Computed values

formula	space group	case	theory	result	measured
WPt3Cu2	#123	-	r²SCAN	lattice constant a 2.781 Å; lattice constant c 10.92 Å; density 17.62 g/cm³; mean distance to the nearest neighbour 2.660 Å	-
VPt	P4/mmm	-1% uniaxial strain along [001]	r²SCAN	lattice constant a 2.691 Å; lattice constant c 3.847 Å; density 14.66 g/cm³; mean distance to the nearest neighbour 2.691 Å; shortest distance from Pt to its first shell of neighbours 2.691 Å; longest distance from Pt to its first shell of neighbours 2.706 Å	unstrained VPt (P4/mmm): a = 2.694, c = 3.88 Å (diffraction)
La5Cu	P4/mmm	-	r²SCAN	lattice constant a 3.719 Å; lattice constant c 14.23 Å; density 6.392 g/cm³; mean distance to the nearest neighbour 3.415 Å; mean distance from Cu to its 8 nearest neighbours 3.128 Å	-
V6Mo3Al2Zn	#71	-	r²SCAN	lattice constant a 4.291 Å; lattice constant b 6.117 Å; lattice constant c 12.85 Å; density 7.018 g/cm³; mean distance to the nearest neighbour 2.621 Å	-
cubic CdF2	-	-	r²SCAN	lattice constant a 5.404 Å; density 6.332 g/cm³; mean distance to the nearest neighbour 2.340 Å; shortest distance from Cd to its first shell of neighbours 2.340 Å; longest distance from Cd to its first shell of neighbours 2.340 Å	a = 5.39 Å (cF12), density = 6.33 g/cm³ (298 K)
ScMo5	P4/mmm	-	r²SCAN	lattice constant a 3.162 Å; lattice constant c 9.855 Å; density 8.841 g/cm³; mean distance to the nearest neighbour 2.729 Å; mean distance from Sc to its 14 nearest neighbours 3.039 Å	-
Sn2Ge3S2Se3	#160	-0.75% strain applied along the [0001] axis	r²SCAN	lattice constant a 3.958 Å; lattice constant c 54.09 Å; density 5.135 g/cm³; mean distance to the nearest neighbour 2.663 Å; shortest distance from Sn to its first shell of neighbours 2.685 Å; longest distance from Sn to its first shell of neighbours 3.367 Å	-
NiCu5	#12	-	r²SCAN	lattice constant a 4.333 Å; lattice constant b 7.581 Å; lattice constant c 4.327 Å; density 9.284 g/cm³; mean distance to the nearest neighbour 2.502 Å; mean distance from Ni to its 12 nearest neighbours 2.511 Å	-